Calculated properties

With PET-OMAD-S (machine-learned potential), we obtain for Al6N5P [#146] a Hill-averaged shear modulus GH of 90.01 GPa, a Hill-averaged Young's modulus of 228.2 GPa, an elastic stiffness constant C11 of 301.7 GPa, an elastic stiffness constant C12 of 117.5 GPa, an elastic stiffness constant C13 of 86.63 GPa and an elastic stiffness constant C33 of 292.1 GPa.
With r²SCAN+D3(BJ), we obtain for C8H4As2 [#14] an E_form of 0.37 eV/atom.
Calculations on SiC2N4 [Pn-3m] (+3.6% biaxial strain in the (111) plane) with r²SCAN+rVV10 yield an optical transition energy (median) of 6.928 eV, an energy difference ΔE with respect to the unstrained lattice of -1.577 meV atom⁻¹ and a mean in-plane stress σ∥ (positive = tensile) of 2.671 GPa.
Calculations on NaBeAs [#129] with SevenNet-0 (machine-learned potential) yield a volume per atom of 17.7 Å^3/atom. Experimentally, NaBeAs (P63/mmc) has a volume of 18.85 Å³/atom (diffraction).
Calculations on Sc6MnAs2 [P-62m] with PBEsol yield an E_form of -0.72 eV/atom.
Calculations on UBi2 [#62] with HSE06 (remark: doubtful: it includes the strain energy of another functional's geometry) yield an E_form of -0.48 eV/atom. As measured, UBi2 (P4/nmm) has a formation enthalpy of -102.5 kJ/mol (298 K).
Calculations on LaZnGe [P63/mmc] (on the lattice of CaZnGe) with PBEsol yield a density of states within about 0.2 eV of the Fermi energy of 0.859 states/eV per atom, a Hill-averaged shear modulus GH of 54.45 GPa, a Hill-averaged Young's modulus of 137.8 GPa, an elastic stiffness constant C11 of 199.4 GPa, an elastic stiffness constant C12 of 46.93 GPa and an elastic stiffness constant C13 of 81.01 GPa.
With SevenNet-l3i5 (machine-learned potential), we obtain for bulk Janus 2H-MoSSe (remark: doubtful: it includes the strain energy of another functional's geometry) an E_form of -0.76 eV/atom.